{"formula": "RbO3 (rubidium ozonide)", "sg": "#4", "xc": "DFT (r2SCAN)", "largest atomic moment [μB]": 0.29, "magnetisation [T]": 0.00, "lead of parallel spins over the best other order [meV per magnetic atom]": -1}
{"formula": "Ba3MgO", "sg": "#221", "xc": "r2SCAN+rVV10", "largest atomic moment [μB]": 0.28, "magnetisation [T]": 0.00, "size of the spin polarisation at Fermi level [%]": 0.00, "lead of parallel spins over the best other order [meV per magnetic atom]": -20}
{"formula": "Ru2FeSi", "sg": "Fm-3m", "xc": "DFT (r2SCAN)", "largest atomic moment [μB]": 3.21, "magnetisation [T]": 0.94, "size of the spin polarisation at Fermi level [%]": 80, "lead of parallel spins over the best other order [meV per magnetic atom]": 105, "measured": "ordered moment 3.7 μB (Heusler, L21/B2, for Fe, 4.2 K)"}
{"formula": "Hf8Sn7O32N", "sg": "Fmmm", "xc": "r2SCANh", "largest atomic moment [μB]": 0.15, "magnetisation [T]": 0.02}
{"formula": "Al3Cr4Mg4S16Sc", "sg": "#10", "xc": "hybrid DFT (HSE06)", "largest atomic moment [μB]": 2.85, "magnetisation [T]": 0.00, "lead of parallel spins over the best other order [meV per magnetic atom]": -6}
{"formula": "Mn4Co8Ga3As", "sg": "R-3m", "xc": "DFT (r2SCAN)", "remark": "the magnetic order is undecided", "largest atomic moment [μB]": 3.11, "magnetisation [T]": 1.19, "size of the spin polarisation at Fermi level [%]": 47, "lead of parallel spins over the best other order [meV per magnetic atom]": 1}
{"formula": "rutile CrO2", "sg": "P42/mnm", "xc": "DFT (r2SCAN)", "largest atomic moment [μB]": 1.83, "magnetisation [T]": 0.83, "size of the spin polarisation at Fermi level [%]": 100, "lead of parallel spins over the best other order [meV per magnetic atom]": 49.4, "measured": "saturation magnetisation 0.647 T (rutile, 293 K)"}
{"formula": "Cd7Cu16FeS16Sn8Te16", "sg": "#42", "xc": "r2SCAN+rVV10", "largest atomic moment [μB]": 3.20, "magnetisation [T]": 0.00, "lead of parallel spins over the best other order [meV per magnetic atom]": -2}
{"formula": "MnAsO4 (manganese(III) arsenate)", "sg": "#14", "xc": "r2SCAN+U", "largest atomic moment [μB]": 3.32, "magnetisation [T]": 0.65, "lead of parallel spins over the best other order [meV per magnetic atom]": 3}
{"formula": "Hf7O56P16Rh", "sg": "#1", "xc": "r2SCAN0", "remark": "the magnetic order is undecided", "largest atomic moment [μB]": 0.58, "magnetisation [T]": 0.01}
{"formula": "CoFe4Ga2", "sg": "#166", "xc": "DFT (r2SCAN)", "largest atomic moment [μB]": 2.69, "magnetisation [T]": 1.57, "size of the spin polarisation at Fermi level [%]": 43, "lead of parallel spins over the best other order [meV per magnetic atom]": 81}
{"formula": "MgNi", "sg": "Pm-3m", "xc": "DFT (r2SCAN)", "largest atomic moment [μB]": 0.26, "magnetisation [T]": 0.08, "size of the spin polarisation at Fermi level [%]": 42, "lead of parallel spins over the best other order [meV per magnetic atom]": 5}
{"formula": "As2Cr3O2Sr2", "sg": "#139", "xc": "r2SCAN+rVV10", "largest atomic moment [μB]": 3.11, "magnetisation [T]": 0.00, "size of the spin polarisation at Fermi level [%]": 0.00, "lead of parallel spins over the best other order [meV per magnetic atom]": -212, "measured": "ordered moment 2.19 μB (for Cr, 4 K, neutron powder diffraction)"}
{"formula": "FeNiSi", "sg": "Pnma", "xc": "r2SCAN+rVV10", "largest atomic moment [μB]": 2.29, "magnetisation [T]": 0.00, "size of the spin polarisation at Fermi level [%]": 0.00, "lead of parallel spins over the best other order [meV per magnetic atom]": -14}
{"formula": "AlTi2Zn2", "sg": "#65", "xc": "DFT (r2SCAN)", "remark": "the magnetic order is undecided", "largest atomic moment [μB]": 0.68, "magnetisation [T]": 0.26, "size of the spin polarisation at Fermi level [%]": 2, "lead of parallel spins over the best other order [meV per magnetic atom]": 0.0}
{"formula": "GdGeNi", "sg": "#62", "xc": "DFT (r2SCAN)", "largest atomic moment [μB]": 7.07, "magnetisation [T]": 0.00, "size of the spin polarisation at Fermi level [%]": 0.00, "lead of parallel spins over the best other order [meV per magnetic atom]": -7}
{"formula": "CoFe6Si", "sg": "#160", "xc": "DFT (r2SCAN)", "largest atomic moment [μB]": 2.83, "magnetisation [T]": 2.13, "size of the spin polarisation at Fermi level [%]": 36, "lead of parallel spins over the best other order [meV per magnetic atom]": 47}
{"formula": "FeIr2Ta", "sg": "#123", "xc": "DFT (r2SCAN)", "largest atomic moment [μB]": 2.71, "magnetisation [T]": 0.00, "size of the spin polarisation at Fermi level [%]": 0.00, "lead of parallel spins over the best other order [meV per magnetic atom]": -76}
{"formula": "CGeMn3", "sg": "#221", "xc": "DFT (r2SCAN)", "largest atomic moment [μB]": 3.01, "magnetisation [T]": 0.00, "size of the spin polarisation at Fermi level [%]": 0.00, "lead of parallel spins over the best other order [meV per magnetic atom]": -55}
{"formula": "Ba2I6Mn", "sg": "#14", "xc": "r2SCAN+U+rVV10", "largest atomic moment [μB]": 4.61, "magnetisation [T]": 0.00, "lead of parallel spins over the best other order [meV per magnetic atom]": -1}
{"formula": "Ca2Co12Si7", "sg": "#174", "xc": "DFT (r2SCAN)", "largest atomic moment [μB]": 1.22, "magnetisation [T]": 0.00, "size of the spin polarisation at Fermi level [%]": 0.00, "lead of parallel spins over the best other order [meV per magnetic atom]": -22}
{"formula": "Fe3Co4Al", "sg": "Im-3m", "xc": "DFT (r2SCAN)", "largest atomic moment [μB]": 3.05, "magnetisation [T]": 1.90, "size of the spin polarisation at Fermi level [%]": 62, "lead of parallel spins over the best other order [meV per magnetic atom]": 205}
{"formula": "VAs (vanadium monoarsenide)", "sg": "#63", "xc": "DFT (r2SCAN)", "largest atomic moment [μB]": 1.56, "magnetisation [T]": 0.00, "size of the spin polarisation at Fermi level [%]": 0.00, "lead of parallel spins over the best other order [meV per magnetic atom]": -93}
{"formula": "Hf15O32Re", "sg": "#1", "xc": "DFT (r2SCAN)", "remark": "the magnetic order is undecided", "largest atomic moment [μB]": 0.49, "magnetisation [T]": 0.02, "lead of parallel spins over the best other order [meV per magnetic atom]": 0.0}
{"formula": "Co3CuN", "sg": "#221", "xc": "DFT (r2SCAN)", "largest atomic moment [μB]": 1.57, "magnetisation [T]": 1.11, "size of the spin polarisation at Fermi level [%]": 50, "lead of parallel spins over the best other order [meV per magnetic atom]": 78}
{"formula": "Bi15CoO48Y16", "sg": "#1", "xc": "DFT (r2SCAN)", "remark": "the magnetic order is undecided", "largest atomic moment [μB]": 2.72, "magnetisation [T]": 0.04, "lead of parallel spins over the best other order [meV per magnetic atom]": 0.0}
{"formula": "L12 Pd3Au", "sg": "Pm-3m", "xc": "DFT (r2SCAN)", "remark": "the magnetic order is undecided", "largest atomic moment [μB]": 0.25, "magnetisation [T]": 0.14, "size of the spin polarisation at Fermi level [%]": 34, "lead of parallel spins over the best other order [meV per magnetic atom]": 3}
{"formula": "Ce4Li3O4S4", "sg": "#121", "xc": "DFT (r2SCAN)", "remark": "the magnetic order is undecided", "largest atomic moment [μB]": 0.72, "magnetisation [T]": 0.00}
{"formula": "CrCu47Sn16", "sg": "#8", "xc": "DFT (r2SCAN)", "largest atomic moment [μB]": 3.46, "magnetisation [T]": 0.05, "size of the spin polarisation at Fermi level [%]": 4, "lead of parallel spins over the best other order [meV per magnetic atom]": 11}
{"formula": "MgOY2", "sg": "#166", "xc": "DFT (r2SCAN)", "largest atomic moment [μB]": 0.12, "magnetisation [T]": 0.00, "size of the spin polarisation at Fermi level [%]": 0.00}
{"formula": "Na5P12Ru19", "sg": "#189", "xc": "DFT (r2SCAN)", "remark": "the magnetic order is undecided", "largest atomic moment [μB]": 0.26, "magnetisation [T]": 0.04, "size of the spin polarisation at Fermi level [%]": 11, "lead of parallel spins over the best other order [meV per magnetic atom]": 3}
{"formula": "AcFeN2", "sg": "P3121", "xc": "r2SCAN+rVV10", "largest atomic moment [μB]": 2.97, "magnetisation [T]": 0.00, "lead of parallel spins over the best other order [meV per magnetic atom]": -687}